HISS+SOC predicts that Pt (space group R-3m, no. 166) has an atomic volume of 15.1 Å³/atom. In experiments on Pt (Fm-3m), the volume is 15.09 Å³/atom (diffraction).

HSE06 hybrid DFT gives InGa2Al3As6 (space group P3m1) (-1.6% uniaxial strain along [11-20]) a theoretical E_gap of 1.37 eV.

HSE06 hybrid DFT predicts that tetragonal IrTi has a mean density of states in a window of roughly ±0.2 eV centred on EF of 0.530 states/eV per atom and a mean Fermi velocity ⟨vF⟩ of 6.425 10⁵ m/s.

r²SCAN+D3(BJ) gives zirconium platinum sulfide (ZrPtS4) (space group P2/m, no. 10) ((100) plane strained biaxially by -1%) a maximum first-shell bond length around zirconium of 2.549 Å and an εzz (z normal to the (100) plane) of 0.831 %.

rVV10 predicts that Fe3PbTe2 (space group P63/mmc) has a net spin moment of 1.14 Bohr magnetons per atom.

MS1 predicts that Ag4SiGeS6 (space group Cm) (at 6 GPa) has a CBM effective mass of 0.31 m0.

r2SCAN meta-GGA gives Mg3Pb2S4Se (space group R3m, no. 160) a mass per unit volume of 4.180 g cm⁻³, an average distance from each atom to its closest neighbor of 2.573 Å, a unit cell dimension a of 4.123 Å, a lattice constant c of 56.23 Å and a mean distance d_avg of the 4 nearest atoms from the Mg site of 2.493 Å.

HSE06 hybrid DFT predicts that K5AgAs2 (space group R-3m) (remark: doubtful) has a harmonic mean of the directional hole effective masses of 1.185 m0.

HSE06+D3(BJ) gives copper molybdenum chloride (Cu2MoCl6) (space group R-3, no. 148) ((0001) plane strained biaxially by +0.75%) a net spin moment of 0.22 Bohr magnetons per atom.

DD-r²SCANH gives Al3In3P4As2 (space group P3m1, no. 156) a theoretical Eg^dir of 1.989 eV.

r²SCAN+SOC predicts that beta-Ta2N (+2.4% strain applied along the [1-100] axis) has a theoretical E_gap of 0.00 eV. In the lab, unstrained Ta2N (phase not stated) shows a band gap of 0 eV (metallic, no gap).

HSE06 hybrid DFT predicts that Mg2SnTe4 (space group I-42m) has a theoretical Eg^dir of 2.121 eV, a G_VRH of 10.34 GPa, a Young's modulus (Voigt–Reuss–Hill average) of 26.50 GPa, a c11 of 28.19 GPa, a c12 of 11.41 GPa and a c13 of 18.86 GPa.

GGA-PBEsol predicts that Ba3SrNb2O9 (space group P-3m1) (remark: doubtful) has a harmonic mean of the directional hole effective masses of 1.796 m0.

GGA-PBEsol predicts that BaAg2TiSSe3 (space group Cm) has an E_onset (α = 10 μm⁻¹) of 1.299 eV, an optical reflectance for 589 nm light of 27.42 %, a real refractive index (589 nm) of 2.979, an optical constant k at λ = 589 nm of 0.765, a real refractive index (193 nm) of 1.739 and an optical constant k at λ = 193 nm of 1.728.

WC predicts that AgAuGeO2 (space group C2/c) (remark: doubtful: it includes the strain energy of another functional's geometry) has a formation energy from the elements of -0.50 eV atom⁻¹.

MACE-MPA-0 (machine-learned potential) gives CdGa4Sb4S (space group R3m) (+2.4% uniaxial strain along [11-20], other dimensions held) a strain energy Es of 4.275 meV per atom and a stress along the uniaxial loading direction (positive for tension) of 1.922 GPa.